First-principles data

r2SCAN+U+rVV10 run on beta-copper pyrovanadate(001) surface (space group C2/c) finished: surface energy = 0.81 J/m²
the study of adsorption in HSE06 (starting from r2SCAN's structures) run on TlFe(BO₃)₂(101̄4) surface (space group R3̄) finished: HSE06 adsorption energy of H₂O = -0.87 eV, HSE06 adsorption energy of NH₃ = -1.11 eV, HSE06-calculated ΔΔE_ads(H₂O − NH₃) = 0.24 eV
r2SCAN+rVV10 run on YAgBi₂(104) surface (space group P4/nmm) finished: E_vac − EF = 4.03 eV
r2SCAN run on Mg₄ZnSe₅ (space group P2₁) finished: magnetization M = 0.00 μB/atom
r2SCAN run on Fe₅Co₃ (space group Im3̄m) finished: computed electronic band gap = 0.00 eV
r2SCAN run on Na₂Pb(BO₃)₂ (space group R3̄) finished: E_form = -2.04 eV atom⁻¹
r2SCAN run on CuZr₃(P₂O₇)₄ (space group P1) finished: ρ_calc = 3.05 g/cm3, energy relative to competing phases = 81 meV atom⁻¹, cohesive energy = 5.70 eV atom⁻¹
r2SCAN run on Co₃Se₄ (tricobalt tetraselenide) (space group C2/m) finished: magnetization M = 0.00 μB/atom
the study of a defect (r2SCAN, against HSE06's band edges) run on Ag₂HgGeSeS₃ (space group Cm), Zn_Ag defect finished: E_f(defect) at EF = (EV + EC)/2 for the most favorable chemical potentials = 0.18 eV
DD-r2SCANH with spin-orbit coupling run on beta-NaFeO2-type zinc germanium nitride finished: computed electronic band gap = 3.63 eV; vs measured: band gap 3.4 eV (beta-NaFeO2-type orthorhombic, powder, UV-vis diffuse reflectance)
r2SCAN+U run on CaLaFeSnO6 (space group Pc) finished: E_form = -2.69 eV atom⁻¹
r2SCAN run on U3Ni3Sn4 (space group I-43d) finished: mean atomic volume = 21.0 Å³ per atom; vs measured: volume 20.44 Å³/atom (diffraction)
r2SCAN run on Ti₃PdZn₂ (space group Pmmm) finished: modulus of rigidity (G) = 57 GPa, Young's modulus E = 149 GPa
r2SCAN run on Mn₃Pt₁₂In (space group P4/mmm) finished: ρ_calc = 17.83 g/cm3, energy relative to competing phases = 3 meV atom⁻¹, cohesive energy = 5.51 eV atom⁻¹, DOS(EF) = 0.75 per eV per atom
r2SCAN+U run on MgNiSi₂O₆ (space group C2/c) finished: largest site-resolved magnetic moment = 1.72 Bohr magnetons, saturation magnetisation μ_0M_s = 0.00 T, energy of the lowest non-ferromagnetic order relative to the ferromagnetic state = -2 meV per magnetic atom
r2SCAN run on Ba2ZnO3 (space group C2/c) finished: m*_DOS,e = 0.39 mₑ, valence-band DOS effective mass = 6.86 mₑ, minimum energy separation to the next conduction band for states near the CBM = 0.50 eV, smallest principal value of the conduction-band effective mass tensor = 0.35 mₑ, electron effective mass in the heaviest direction = 0.44 mₑ, magnitude of the exchange splitting of the conduction band edge = 0.00 eV